Computed values

At the GW (G0W0@r2SCAN) level, SrAl2O4 (space group P63) (start: r²SCAN) shows a calculated band gap of 7.19 eV. As measured, SrAl2O4 (P21) has a band gap of 6.5 eV.

At the r2SCAN meta-GGA level, tetragonal ordered Ta0.5Nb0.5Al3 (space group P4/mmm) shows a calculated band gap of 0.00 eV.

At the GW (G0W0@r2SCAN) level, monoclinic Bi3Nb12BO36 (space group Cm) (start: r²SCAN) shows a calculated band gap of 3.94 eV.

At the r2SCAN meta-GGA level, trigonal LiZr3Te6 (space group P-3m1) shows a calculated band gap of 0.00 eV.

According to r2SCAN meta-GGA, Mg3Mo2O9 (space group P21/m) has a calculated band gap of 4.24 eV.

At the HSE06 hybrid DFT level, triclinic Cu2ZnSiTe3S (space group P1) shows a calculated band gap of 1.48 eV.

According to HSE06 hybrid DFT, stannite CuZn2InS4 (space group I-42m) has a calculated band gap of 2.05 eV.

At the an optimally tuned hybrid with spin-orbit coupling level, monoclinic AgCdInS3 (space group Cm) shows a calculated band gap of 1.61 eV.

At the r2SCAN meta-GGA level, hexagonal Nb36Ga17SiC18 (space group P-6m2) shows a calculated band gap of 0.00 eV.

At the HSE06 hybrid DFT level, monoclinic ordered Hf0.5Zr0.5O2 (space group P21) shows a calculated band gap of 5.71 eV.

At the r2SCANh level, monoclinic Ag4In3(AsSe6O24)(SeO4)2 (space group C2/m) shows a calculated band gap of 2.84 eV.

According to HSE06 hybrid DFT, rhombohedral LiTbS2 (space group R-3m) (remark: 4f levels left out) has a calculated band gap of 2.69 eV.

At the HSE06 hybrid DFT level, orthorhombic LuAlO3 (LuAP) (space group Pnma) shows a calculated band gap of 7.76 eV.

At the HSE06 hybrid DFT level, RbNaTiO3 (space group C2/c) shows a calculated band gap of 5.32 eV.

According to HSE06 hybrid DFT, KBi4Cu3W8O32 (space group P-1) has a calculated band gap of 2.42 eV.

At the evGW0 level, orthorhombic Mg2VN3 (space group Cmc21) shows a calculated band gap of 3.67 eV.

According to an optimally tuned hybrid with spin-orbit coupling, monoclinic Zn3(AsO4)2 (zinc orthoarsenate) (space group P21/c) has a calculated band gap of 5.70 eV.

According to HSE06 with spin-orbit coupling, B1 cadmium(II) oxide has a calculated band gap of 0.88 eV. In experiments on it, the optical gap is 2.1 eV (mostly optical gaps, may exceed electronic gap).

According to r2SCAN+rVV10, K2ZnTe2 (space group Ibam) has a calculated band gap of 2.32 eV. In experiments on it, the band gap is 3.0 eV (powder, optical).

According to HSE06 hybrid DFT, trigonal Cs24Pr7LuSb16O48 (space group P-3m1) (remark: 4f levels left out) has a calculated band gap of 3.93 eV.

According to HSE06 hybrid DFT, HgSbP (space group P3m1) has a calculated band gap of 0.39 eV.

According to HSE06 hybrid DFT, monoclinic Bi5CuS8 (space group C2/m) has a calculated band gap of 0.49 eV.

According to evGW0, Mg2InTaO6 (space group R3) has a calculated band gap of 6.58 eV.

At the G0W0 with spin-orbit coupling level, trigonal K4Hf5O12 (space group P-3m1) shows a calculated band gap of 5.39 eV.